Computed values

formula, symmetry, case, method, result, experimental value
c-boron arsenide, -, -, DFT-LDA, mean atomic volume 13.3 Å^3/atom, volume = 13.63 Å³/atom (diffraction)
rubidium, Im-3m, at 1.5 GPa, GGA-PBE, average DOS within approximately ±0.2 eV of the Fermi level 0.824 states/eV per atom; average electron speed at the Fermi level 7.025 10⁵ m/s; orientationally averaged unscreened plasma frequency 4.286 eV; orientationally averaged ρλ figure of merit 19.61 10⁻¹⁶ Ω m², "Rb (Im-3m) at ambient pressure: plasma energy = 3.65 eV (from optical plasma edge, core polarisation neglected)"
BaClI, P4/nmm, -, PET-OMAD-S (machine-learned potential), mean atomic volume 34.3 Å^3/atom, -
diamond-cubic germanium, Fd-3m, "(001)-plane biaxial strain: +1.5%, cell clamped out of plane", GGA-PBE, strain energy 4.578 meV atom⁻¹; mean biaxial stress (tension positive) 1.939 GPa, -
GaB2N2P, I-4m2, -, r²SCAN+rVV10, computed electronic band gap 1.16 eV, -
fcc rhenium, -, -, rev-vdW-DF2, computed electronic band gap 0.00 eV, "Re (phase not stated): band gap = 0 eV (a metal, no gap)"
cubic boron nitride, -, "ε_[110] = -1.2%, uniaxial", HSE03, computed electronic band gap 5.44 eV, "unstrained BN (cubic, F-43m): band gap = 6.17 eV (single crystal, indirect, estimated from luminescence, cathodoluminescence)"
B2 CoAl, Pm-3m, "-1.5% biaxial strain in the (001) plane, other dimensions held", GGA-PBEsol, mean nearest-neighbor separation 2.420 Å; minimum first-shell coordination distance d_min of Co 2.420 Å; maximum first-shell Co–neighbour separation r_max 2.420 Å, -